Computed values

Within DFT (r2SCAN), a Ge_Al center (9-fold site) in Al16Rh7Ti6 (space group Fm-3m) (1 out of 16) is found to have a unit-cell parameter a of 12.04 Å, a mean distance between the dopant and its 9 nearest neighbours of 2.634 Å and a change in cell volume per atom of -0.006 %. A Cl_S center (site 2 of 3) in S3V2 (space group P-1) (1 out of 18) was studied in DFT-PBEsol, where its unit-cell parameter a equals 5.576 Å, its length of lattice vector b equals 5.613 Å, its c equals 6.528 Å, its mean distance between the dopant and its 4 nearest neighbours equals 2.526 Å and its change in cell volume per atom equals 0.922 %. Au2Ca3Zn9 (space group C2/m) was studied in DFT (r2SCAN), where its unit-cell parameter a equals 13.90 Å, its length of lattice vector b equals 8.939 Å and its c equals 4.356 Å. Ag4BiSb (space group F-43m) was studied in DFT (r2SCAN), where its unit-cell parameter a equals 7.988 Å. A Zn_Cd center (site 2 of 3) in Cd3InO6Sc (space group R3m) (1 out of 12) was studied in DFT (r2SCAN), where its unit-cell parameter a equals 3.486 Å, its c equals 45.19 Å, its mean distance between the dopant and its 4 nearest neighbours equals 1.988 Å and its change in cell volume per atom equals -1.478 %. Au3BaSi (space group R3m) was studied in DFT (r2SCAN), where its unit-cell parameter a equals 6.801 Å, its c equals 8.736 Å, its calculated density equals 10.77 g cm⁻³, its ⟨d_NN⟩ equals 2.627 Å and its closest atom–atom distance equals 2.428 Å. Mn substituting for Co in CrIrCo2 (space group Cmcm) (1 in 16) was studied in DFT-PBEsol, where its unit-cell parameter a equals 5.084 Å, its length of lattice vector b equals 8.787 Å, its c equals 4.019 Å, its mean distance between the dopant and its 12 nearest neighbours equals 2.503 Å and its change in cell volume per atom equals -0.098 %. Within r2SCAN+D3(BJ), an As_S center (site 4 of 4) in S8Sn3Ta (space group P-3m1) (1 out of 24) is found to have a unit-cell parameter a of 3.588 Å, a c of 23.85 Å, a mean distance between the dopant and its 3 nearest neighbours of 2.670 Å and a change in cell volume per atom of 0.367 %. Within DFT (r2SCAN), IrGe (space group Pnma) is found to have a unit-cell parameter a of 5.573 Å, a length of lattice vector b of 3.579 Å, a c of 6.288 Å, a calculated density of 14.03 g cm⁻³, a ⟨d_NN⟩ of 2.482 Å and an average distance from Ge to its 6 nearest neighbors of 2.536 Å. In experiments on it, a = 5.6, b = 3.494, c = 6.287 Å (295 K, powder X-ray diffraction, on the paper's own axes). Within hybrid DFT (HSE06), Cu2O (space group Cmcm) is found to have a unit-cell parameter a of 3.703 Å, a length of lattice vector b of 7.615 Å, a c of 5.982 Å, a calculated density of 5.635 g cm⁻³, a ⟨d_NN⟩ of 1.859 Å and a closest atom–atom distance of 1.856 Å. As measured, Cu2O (cubic, Pn-3m) has a density of 6 g/cm³. A Sr_Y center in Al3AuGe2Y3 (space group P31m) (1 out of 9) was studied in DFT (r2SCAN), where its unit-cell parameter a equals 7.079 Å, its c equals 4.275 Å, its mean distance between the dopant and its 15 nearest neighbours equals 3.345 Å and its change in cell volume per atom equals 1.574 %. Within hybrid DFT (HSE06), Ru substituting for Zn in Zn2SiO4 (space group I-42d) (1 in 16) is found to have a unit-cell parameter a of 7.076 Å, a c of 6.447 Å, a mean distance between the dopant and its 4 nearest neighbours of 2.072 Å and a change in cell volume per atom of 0.915 %. An I_Cl center in Cl6NbRb2 (space group Fm-3m) (1 out of 24) was studied in DFT (r2SCAN), where its unit-cell parameter a equals 10.16 Å, its mean distance between the dopant and the closest atom equals 2.782 Å and its change in cell volume per atom equals 2.781 %. Within DFT (r2SCAN), Al (space group P4132) is found to have a unit-cell parameter a of 6.901 Å, a calculated density of 2.727 g cm⁻³, a ⟨d_NN⟩ of 2.710 Å and a closest atom–atom distance of 2.633 Å. Experiment gives Al (phase not stated) a density of 2.7 g/cm³ (293 K, cubic). Within DFT (r2SCAN), In5AlAs6 (space group Pm) is found to have a unit-cell parameter a of 7.388 Å, a length of lattice vector b of 4.268 Å and a c of 10.45 Å. Sr5O4 (space group I4/m) was studied in DFT (r2SCAN), where its unit-cell parameter a equals 8.327 Å and its c equals 5.234 Å. Within DFT (r2SCAN), Al substituting for Sn in Zr5GaSn3 (space group P63/mcm) (1 in 12) is found to have a unit-cell parameter a of 8.679 Å, a c of 5.884 Å, a mean distance between the dopant and its 9 nearest neighbours of 3.012 Å and a change in cell volume per atom of -0.491 %. NNbTa (space group P21/m) was studied in DFT (r2SCAN), where its unit-cell parameter a equals 4.849 Å, its length of lattice vector b equals 3.104 Å, its c equals 5.402 Å, its calculated density equals 11.76 g cm⁻³, its ⟨d_NN⟩ equals 2.160 Å and its lattice parameter β (conventional cell) equals 90.13 deg. A C_N center (site 1 of 4) in N8Nb5Ta3 (space group P-6m2) (x_C = 12.5%) was studied in DFT (r2SCAN), where its unit-cell parameter a equals 2.978 Å, its c equals 22.27 Å, its mean distance between the dopant and its 6 nearest neighbours equals 2.183 Å and its change in cell volume per atom equals 0.542 %. AsFrO6Te (space group P312) was studied in hybrid DFT (HSE06), where its unit-cell parameter a equals 5.018 Å and its c equals 7.071 Å. A Ti_Sn center in CaO3Sn (space group R-3) (1 out of 8) was studied in DFT (r2SCAN), where its unit-cell parameter a equals 5.479 Å, its c equals 15.26 Å, its mean distance between the dopant and its 6 nearest neighbours equals 2.005 Å and its change in cell volume per atom equals -1.138 %. As5In8Sb3 (space group Pm) was studied in DFT (r2SCAN), where its unit-cell parameter a equals 6.270 Å, its length of lattice vector b equals 4.438 Å and its c equals 17.77 Å. Within hybrid DFT (HSE06), Al5NAs4 (space group Cm) is found to have a unit-cell parameter a of 12.68 Å, a length of lattice vector b of 3.842 Å, a c of 9.387 Å, a calculated density of 3.787 g cm⁻³, a ⟨d_NN⟩ of 2.238 Å and a lattice parameter β (conventional cell) of 120.7 deg. Hf2Si (space group I4/mcm) was studied in DFT (r2SCAN), where its unit-cell parameter a equals 6.550 Å and its c equals 5.163 Å. Experimentally, it has a = 6.553, c = 5.186 Å (polycrystal, X-ray powder diffraction).